DFT results

HSE06 hybrid DFT run on Ni3Au3Te8 (space group R-3m) finished: theoretical bandgap energy = 0.00 eV
HSE06 hybrid DFT run on Ruddlesden-Popper cesium tetrachlorocadmate finished: theoretical bandgap energy = 4.54 eV; vs measured: Cs2CdCl4 (Ruddlesden-Popper n=1, I4/mmm): optical gap = 4.91 eV (nanostructure, 11 nm, diffuse reflectance UV-vis)